NbTaSi₂ [Pmm2, No. 25], lead at the tantalum position, site fraction 1/8; r²SCAN; DOS within ~0.4 eV of EF: 0.411 states/eV per atom
fcc aluminum, (110) face, 8.5 Å thick film; PBE (remark: doubtful: it includes the strain energy of another functional's geometry); E_surf: 1.04 J m⁻² [experiment: Al (Fm-3m): mean surface energy = 0.98 J/m²]
HfTiN [Pmn2₁, No. 31]; PBE; a: 3.151 Å; unit-cell parameter b: 5.212 Å; unit-cell edge length c: 5.117 Å; mass density: 9.501 g cm⁻³; mean nearest-neighbour (NN) spacing: 2.145 Å; shortest interatomic contact: 2.104 Å
tin monoxide [Pmn2₁, No. 31], isolated sheet, 2L; optB88-vdW; E_vac − E_VBM: 5.24 eV [experiment: SnO (P4/nmm): ionisation energy = 4.65 eV (film, p-type, measured in air, photoelectron spectroscopy in air)]
GaAl₃As₃Sb [Cm, No. 8], (010) face, 4.1 Å thick film; LDA; mean nearest-neighbour (NN) spacing: 2.412 Å; film thickness measured between the outermost atomic centers: 3.040 Å; shortest interatomic contact: 2.383 Å
CuGaGe2O6 [R3], Al substituting for Ge (site 1 of 2), 1 in 8; LDA; DOS within ~0.4 eV of EF: 0.178 states/eV per atom
CoFe [Cmmm], (100) surface, 6.9 Å film; WC; DOS within ~0.2 eV of EF: 1.078 states/eV per atom; spin polarisation near the Fermi level: -73.71 %; largest single-site spin moment (m_max): 2.843 μ_B
ε-dititanium nitride [P4₂/mnm, No. 136]; r²SCAN; DOS within ~0.2 eV of EF: 0.449 states/eV per atom
ScGaO₃ [R32, No. 155]; HSE06; calculated band gap: 5.73 eV
B20 nickel monosilicide [P2₁3, No. 198]; r²SCAN; a: 4.464 Å; mass density: 6.478 g cm⁻³; mean nearest-neighbour (NN) spacing: 2.333 Å; shortest interatomic contact: 2.333 Å [experiment: NiSi (orthorhombic, Pnma): density = 5.92 g/cm³ (theoretical density)]
Li₅In₄ [P3̄m1, No. 164]; LDA; volume per atom: 18.0 Å³/atom
Al₂AsSb [P4̄m2, No. 115], neutral interstitial hydrogen, 32-atom host supercell; PBE+D3(BJ); net spin magnetisation per cell: 0.916 μ_B; largest single-site spin moment (m_max): 0.363 μ_B
indium monosulfide [P6̄m2, No. 187], isolated sheet, 4L; PBE+D4; calculated Eg^dir: 1.091 eV [experiment: bulk InS (orthorhombic, Pnnm): smallest direct gap = 2.58 eV (single crystal, 10 K, optical absorption)]
Nb₂CoCuSn₂ [P3m1, No. 156]; PBEsol; enthalpy of formation: -0.10 eV per atom
Ru₂Si [Pnma, No. 62]; PBEsol; DOS within ~0.4 eV of EF: 0.768 states/eV per atom
Bi₂Sb₂Se₃Te₃ [Cm, No. 8], neutral interstitial hydrogen, 30-atom host supercell; PBEsol+D3(BJ); calculated highest occupied to lowest unoccupied eigenvalue gap: 0.000 eV
Ca₂Pd₃AuSi₄ [C222, No. 21]; PBE; enthalpy of formation: -0.69 eV per atom
In, (0001) film, about 14 Å thick, with Al for the outermost In; PBE; workfunction: 4.15 eV
Ga₃AlS₆ [Cm, No. 8], (010) face, 7.3 Å thick film; PBE+D3 (remark: doubtful: it includes the strain energy of another functional's geometry); E_surf: 0.55 J m⁻²
Pt₂PdNiSi₄ [Pm, No. 6], gold at the platinum position (next to 2 Pd, 2 Pt and 6 Si), 12.5% Au doping; PBEsol; DOS within ~0.4 eV of EF: 0.288 states/eV per atom
YAlIn2 [P4/mmm]; PET-MAD-S 1.6 (machine-learned potential); Debye temperature ΘD from the average sound velocity: 286.5 K
GaAlSb2 [R3m], neutral Ga-on-Sb antisite (next to 3 Al and 1 Ga), 28-atom cell, from the pure elements; MACE-MPA-0 (machine-learned potential); defect formation enthalpy ΔHf: 1.13 eV
iron tetraboride [Pnnm, No. 58], (010) face, 5.3 Å thick film; PBEsol (remark: doubtful); mean nearest-neighbour (NN) spacing: 1.728 Å; film thickness measured between the outermost atomic centers: 4.635 Å; shortest interatomic contact: 1.619 Å
In2SeS [Cm], sheet, 1 layer; PBE+D3(BJ) (remark: doubtful); E_vac − E_VBM: 6.18 eV
CaNi₂P₂ [I4/mmm, No. 139], (100) face, 3.9 Å thick film; PBEsol; workfunction: 3.74 eV
InP, (110) film, about 10 Å thick; r2SCAN+rVV10; E_vac − E_VBM: 5.41 eV
V₂MnFe [P4/mmm, No. 123]; MACE-MPA-0 (machine-learned potential); elastic stiffness coefficient c44: 91.49 GPa; VRH Poisson's ratio: 0.304; longitudinal sound velocity vl (polycrystalline): 6.713 km/s; polycrystalline transverse sound velocity: 3.565 km/s; Debye temperature ΘD from the average sound velocity: 521.2 K
Y₂Fe₃CoB₄ [C222, No. 21]; PBEsol; enthalpy of formation: -0.53 eV per atom
WTiSiGe [Pmm2, No. 25], tantalum at the tungsten position, site fraction 1/8; r²SCAN; substitutional energy: -0.59 eV
Zr₃TiSe₈, isolated sheet; HSE06; calculated band gap: 0.61 eV
rock-salt calcium selenide [Fm3̄m, No. 225], (001) face, 11.8 Å thick film; PBE+D3; E_surf: 0.58 J m⁻²
NaLiCl₂ [R3̄m, No. 166], (112̄0) face, 5.6 Å thick film; r²SCAN; E_surf: 0.38 J m⁻²